compound & symmetry & system & functional & remark & volume [A^3/atom] & measured \\
\hline
cubic perovskite CaVO$_{3}$ & - & at 9 GPa & LDA & - & 10 & - \\
TiWCN & R3m & - & SevenNet-0 (machine-learned potential) & doubtful: it relaxed to a cell whose proportions differ from the given one's by over 8% & 10 & - \\
Cu2Al3 & Immm & +0.8% uniaxial strain along [100] & PBEsol & - & 14 & - \\
CuGaSiO4 & Cc & -1.5% biaxial strain in the (001) plane & PBE & - & 12 & - \\
ordered AlP$_{0.25}$As$_{0.75}$ & P$\bar{4}$m2 & - & r2SCAN & - & 22 & - \\
FeGe$_{2}$ & P4/mmm & - & PBE & - & 15 & - \\
CaF$_{2}$ & Fm$\bar{3}$m & - & SevenNet-l3i5+D3(BJ) (machine-learned potential) & - & 14 & volume = 13.58 Å³/atom (diffraction) \\
ordered W$_{0.5}$Mo$_{0.5}$O$_{3}$ & P2$_{1}$/m & at 8 GPa & LDA & - & 13 & - \\
TiWN$_{2}$ & R$\bar{3}$m & - & r2SCAN+rVV10 & - & 10 & - \\
In$_{2}$O & Pn$\bar{3}$m & - & MS2 & - & 21 & - \\
MgZn3O4 & Pc & - & r2SCAN & - & 12 & - \\
NaLiAl$_{2}$Se$_{4}$ & C222$_{1}$ & - & PBEsol & - & 25 & - \\